C3 Sn1 (Imm2)
functional: vdW-DF
cell volume per atom: 11.5 A^3/atom

trigonal selenium, -2.25% uniaxial deformation along [11-20]
functional: revPBE+D3
cell volume per atom: 26.8 A^3/atom
experimental value: unstrained Se (P3121): volume = 26.10 Å³/atom (diffraction)

Ru2CoPtSi8 (R3m)
functional: DFT-PBEsol
cell volume per atom: 14.4 A^3/atom

orthorhombic germanium selenide, -0.75% uniaxial deformation along [001]
functional: r2SCAN+rVV10
cell volume per atom: 23.6 A^3/atom
experimental value: unstrained GeSe (Pnma): volume = 22.91 Å³/atom (diffraction)

Al1 Ca1 Cd1 Si2 (P3m1)
functional: DFT-PBE
cell volume per atom: 22.7 A^3/atom

Nb1 O9 Sr3 Zr2 (P4/mmm)
functional: SevenNet-l3i5 (machine-learned potential)
cell volume per atom: 14.5 A^3/atom

Ir2NiCu3 (P-3m1)
functional: MACE-MPA-0 (machine-learned potential)
cell volume per atom: 12.9 A^3/atom

NiAs-type manganese selenide (P63/mmc), +1% uniaxial deformation along [1-100]
functional: DFT-PBE
cell volume per atom: 19.3 A^3/atom
experimental value: unstrained MnSe (P63mc): volume = 24.70 Å³/atom (diffraction)

Ge2 La1 O6 Ta1 (P4/mmm)
functional: DFT-PBEsol
cell volume per atom: 15.3 A^3/atom

nitratine (sodium nitrate), P = 2 GPa
functional: PET-OMat-S (machine-learned potential)
cell volume per atom: 12.2 A^3/atom
experimental value: NaNO3 (R-3c) at ambient pressure: volume = 12.28 Å³/atom (diffraction)

Pb2SSe (R-3m)
functional: PET-MAD-S 1.6 (machine-learned potential)
cell volume per atom: 28.1 A^3/atom

scandium aluminate (ScAlO3) (Cm), -1.6% uniaxial deformation along [100]
functional: DFT-r2SCAN
cell volume per atom: 10.7 A^3/atom
experimental value: unstrained ScAlO3 (Pnma): volume = 9.30 Å³/atom (293 K, diffraction)

Pd1 Pt1 Si2 (Pmn21), +3% biaxial strain parallel to (001)
functional: DFT-PBE
cell volume per atom: 15.7 A^3/atom

cubic spinel zinc indate, -1% biaxial strain parallel to (001)
functional: MACE-MPA-0 (machine-learned potential)
cell volume per atom: 13.1 A^3/atom

MnFeGe4 (I422)
functional: MACE-MPA-0 (machine-learned potential)
cell volume per atom: 15.0 A^3/atom

copper tungsten sulfide (Cu2WS4) (P-42m)
functional: PBE+D3(BJ)
cell volume per atom: 20.9 A^3/atom

Al1 B3 P4 (Imm2)
functional: GFN1-xTB (tight binding)
remark: doubtful: it relaxed to a cell whose proportions differ from the given one's by over 8%
cell volume per atom: 19.2 A^3/atom

wurtzite gallium phosphide
functional: DFT (LDA)
cell volume per atom: 19.5 A^3/atom
experimental value: GaP (F-43m): volume = 20.24 Å³/atom (diffraction)

BaSrTi2O6 (P4/mmm), P4/mmm order with 67% unlike pairs
functional: PET-OMat-S+D3(BJ) (machine-learned potential)
cell volume per atom: 12.4 A^3/atom

PdIn (Pm-3m), at 3 GPa
functional: DFT-r2SCAN
cell volume per atom: 17.1 A^3/atom

palladium (Pd) (I4/mmm)
functional: SevenNet-l3i5 (machine-learned potential)
cell volume per atom: 15.7 A^3/atom
experimental value: Pd (Fm-3m): volume = 14.75 Å³/atom (diffraction)

Mn3 Sn1 (P63/mmc), ferromagnetic
functional: DFT-PBEsol
cell volume per atom: 13.3 A^3/atom

platinum(II) sulfide (PtS) (P42/mmc)
functional: DFT (LDA)
cell volume per atom: 17.9 A^3/atom
experimental value: volume = 18.36 Å³/atom (diffraction)

stannite-type Cu2HgSiTe4, +1.5% uniaxial deformation along [110]
functional: DFT-PBE
cell volume per atom: 29.1 A^3/atom

ordered Sn0.2Si0.3Ge0.5 (C2)
functional: GFN1-xTB (tight binding)
cell volume per atom: 24.7 A^3/atom

AlF3 (Pm-3m)
functional: DFT (LDA)
cell volume per atom: 11.4 A^3/atom
experimental value: AlF3 (R-3c): volume = 10.92 Å³/atom (diffraction)

tellurium diiodide (TeI2) (P42/mnm), P = 0.5 GPa
functional: DFT (LDA)
cell volume per atom: 42.0 A^3/atom

delafossite PdCoO2 (R-3m)
functional: DFT-PBEsol
cell volume per atom: 10.1 A^3/atom

F3 O4 P1 Sn3 (R3)
functional: DFT-PBE
cell volume per atom: 18.8 A^3/atom
experimental value: volume = 17.34 Å³/atom (diffraction)

ordered MnZr0.5Ti0.5O3 (R3), +1.5% uniaxial deformation along [1-100]
functional: PET-OMat-S (machine-learned potential)
cell volume per atom: 12.0 A^3/atom

TaNbCN (Pmm2)
functional: DFT-PBEsol
cell volume per atom: 10.9 A^3/atom

yttrium scandate (YScO3) (R-3)
functional: DFT-PBEsol
cell volume per atom: 12.8 A^3/atom